CoAl₂ (space group I4/mmm) by DFT (PBEsol) (remark: without LO-TO splitting) => highest zone-center phonon 466 cm⁻¹
In₄S₅Se (space group C2), -0.5% uniaxial strain along [100] by PET-OMAD-S (machine-learned potential) (remark: without LO-TO splitting) => highest zone-center phonon 328 cm⁻¹
Cu₂InAlO₄ (space group P-3m1) by DFT (PBEsol) (remark: without LO-TO splitting) => highest zone-center phonon 748 cm⁻¹
A15 V3As (space group Pm-3n) by DFT (PBEsol) (remark: without LO-TO splitting) => highest zone-center phonon 298 cm⁻¹
Li₂Be₂GeS (space group P4mm) by SevenNet-0 (machine-learned potential) (remark: without LO-TO splitting) => highest zone-center phonon 401 cm⁻¹
LuH₂Cl (space group P6/mmm), on the lattice of YH2Cl by DFT (PBE) (remark: without LO-TO splitting) => highest zone-center phonon 1256 cm⁻¹
SnSi₉ (space group R3m) by DFT (PBE) (remark: without LO-TO splitting) => highest zone-center phonon 486 cm⁻¹
beta-trisilicon tetranitride, +0.5% uniaxial strain along [0001] by DFT (PBE) (remark: without LO-TO splitting) => highest zone-center phonon 1023 cm⁻¹; vs lab value: unstrained Si3N4 (beta, P63/m): highest zone-centre phonon = 1045 cm⁻¹ (ceramic, 300 K, micro-Raman)
TiSiC₂ (space group P3m1), +2% biaxial strain in the (0001) plane by DFT (PBE) (remark: without LO-TO splitting) => highest zone-center phonon 701 cm⁻¹
wurtzite indium(III) phosphide by BLYP (remark: without LO-TO splitting) => highest zone-center phonon 295 cm⁻¹; vs lab value: InP (zincblende, F-43m): highest zone-centre phonon = 308.2 cm⁻¹ (4.2 K, quoted from earlier work)
SiGe (space group P-3m1) by DFT-LDA (remark: without LO-TO splitting) => highest zone-center phonon 492 cm⁻¹; vs lab value: Si0.5Ge0.5 (diamond-type random alloy, Fd-3m): highest zone-centre phonon = 490 cm⁻¹ (film, 300 K, Raman scattering)
TiO₂ (titania) (space group P4₂/nmc), on the lattice of HfO2 by SevenNet-l3i5 (machine-learned potential) (remark: without LO-TO splitting) => highest zone-center phonon 521 cm⁻¹; vs lab value: unstrained TiO2 (rutile, P42/mnm): highest zone-centre phonon = 826 cm⁻¹ (Raman-active B2g mode)
WB₄ (tungsten tetraboride) (space group Immm), +1.5% biaxial strain in the (001) plane, other dimensions held by MACE-MPA-0 (machine-learned potential) (remark: without LO-TO splitting) => highest zone-center phonon 807 cm⁻¹
InGaAlAs3 (space group P3m1) by AM05 (remark: without LO-TO splitting) => highest zone-center phonon 363 cm⁻¹
MoSi2-type AlAu₂, on the lattice of MnAu2 by r2SCAN meta-GGA (remark: without LO-TO splitting) => highest zone-center phonon 173 cm⁻¹
CsMgBi (space group P4/nmm) by PBEsol+SOC (remark: without LO-TO splitting) => highest zone-center phonon 229 cm⁻¹
Hg₂Zn₅S₆Te (space group R3m) by Stillinger-Weber (force field) (remark: without LO-TO splitting) => highest zone-center phonon 448 cm⁻¹
Cd₅SeTe₄ (space group I4/mmm) by DFT (PBE) (remark: without LO-TO splitting) => highest zone-center phonon 130 cm⁻¹
Hf₃Zr₂N₅ (space group R-3m) by DFT (PBE) (remark: without LO-TO splitting) => highest zone-center phonon 509 cm⁻¹
Fe₄CoNi₃ (space group I4/mmm) by MEAM (force field) (remark: without LO-TO splitting) => highest zone-center phonon 306 cm⁻¹
PbBr₂ (lead dibromide) (space group P4₂/mnm), -0.5% biaxial strain in the (001) plane by DFT (PBEsol) (remark: without LO-TO splitting) => highest zone-center phonon 150 cm⁻¹
CoPd2Pt (space group P2/m) by PET-OMat-S (machine-learned potential) (remark: without LO-TO splitting) => highest zone-center phonon 240 cm⁻¹
hexagonal diamond Si (space group P63/mmc) by SCAN (remark: without LO-TO splitting) => highest zone-center phonon 525 cm⁻¹; vs lab value: highest zone-centre phonon = 516 cm⁻¹ (4-layer polytype, powder, Raman at room temperature)
BiScO₃ (bismuth scandium oxide) (space group P4mm) by MACE-MPA-0 (machine-learned potential) (remark: without LO-TO splitting) => highest zone-center phonon 599 cm⁻¹